DFT results

Calculations on hexagonal zinc telluride (P6<sub>3</sub>mc) with r²SCAN+D3(BJ) yield a computed direct gap E<sub>g</sub>,dir of 1.958 eV. When ZnTe (P63mc) is measured, the band gap is 2.3 eV (nanostructure, micro-photoluminescence of single nanowires at room temperature).
With r2SCAN, we obtain for the (110) facet of zinc-blende tin monocarbide (H-terminated 5.4 Å slab) a computed direct gap E<sub>g</sub>,dir of 2.807 eV.
With PBE, we obtain for the (001) facet of indium monochloride (InCl) (Cmcm) (slab thickness = 13.4 Å) a computed direct gap E<sub>g</sub>,dir of 1.792 eV.
Calculations on AsBrSn<sub>2</sub> (Pmn2<sub>1</sub>) with HSE06@PBE yield a computed direct gap E<sub>g</sub>,dir of 1.107 eV.
With HSEsol, we obtain for the (001) facet of ordered Zr<sub>0.5</sub>Ti<sub>0.5</sub>O<sub>2</sub> (P2/c) (slab thickness = 10.3 Å) a computed direct gap E<sub>g</sub>,dir of 3.850 eV. Measurements on bulk Zr0.5Ti0.5O2 (alloy, Pbcn) find a band gap of 3.65 eV (diffuse reflectance at room temperature).
Calculations on the (110) surface of zinc-blende CdS (F-43m) (18.7 Å film) with PBE yield a computed direct gap E<sub>g</sub>,dir of 1.326 eV. When bulk CdS (sphalerite, F-43m) is measured, the band gap is 2.42 eV (298 K).
With PBE0@PBE, we obtain for the (11-20) surface of Cd3ZnSe2Te2 (P3m1) (11.1 Å film) a computed direct gap E<sub>g</sub>,dir of 2.584 eV.
With HSE06@PBE, we obtain for the (110) facet of chalcopyrite GaP<sub>0.5</sub>As<sub>0.5</sub> (I-42d) (slab thickness = 5.9 Å) a computed direct gap E<sub>g</sub>,dir of 1.158 eV. In experiments on GaP0.5As0.5 (alloy, F-43m), the smallest direct gap is 2.04 eV (polycrystal, 1e+17 carriers per cm³, 300 K, electroreflectance).
With HSE06@PBE, we obtain for a sheet of ordered GaTe<sub>0.25</sub>Se<sub>0.75</sub> (P2/m) (2L) a computed direct gap E<sub>g</sub>,dir of 2.067 eV.
With HSE06@PBE, we obtain for a sheet of zirconium disulphide (ZrS<sub>2</sub>) (P-3m1) (layer count 1) a computed direct gap E<sub>g</sub>,dir of 2.876 eV.
Calculations on a (001) film of silicon(IV) oxide (SiO<sub>2</sub>) (slab thickness of about 7 Å) with PBE+D3 yield a computed direct gap E<sub>g</sub>,dir of 3.633 eV.
With HSE06, we obtain for the (100) facet of rubidium tetrachlorocadmate (Rb<sub>2</sub>CdCl<sub>4</sub>) (I4/mmm) (slab thickness = 13.0 Å) a computed direct gap E<sub>g</sub>,dir of 4.810 eV.
With PBEsol, we obtain for the (100) facet of Cs<sub>2</sub>LiS<sub>4</sub>V (Fddd) (slab thickness = 7.3 Å) (remark: doubtful: the gap is so narrow that the bands may be crossed or inverted) a computed direct gap E<sub>g</sub>,dir of 0.019 eV.
Calculations on the (010) surface of BaNCSCl (P21/m) (9.1 Å film) with PBE0@PBE yield a computed direct gap E<sub>g</sub>,dir of 6.021 eV.
With MS2, we obtain for theta-Al2O3 (C2/m) a computed direct gap E<sub>g</sub>,dir of 5.430 eV. As measured, Al2O3 (R-3c) has a band gap of 9.0 eV.
With HSE06@PBE, we obtain for the (100) facet of hafnium(IV) oxide (HfO<sub>2</sub>) (Pca2<sub>1</sub>) (slab thickness = 7.8 Å) a computed direct gap E<sub>g</sub>,dir of 5.945 eV. Measurements on bulk HfO2 (monoclinic, P21/c) find a smallest direct gap of 5.61 eV (powder, 300 K, diffuse reflectance).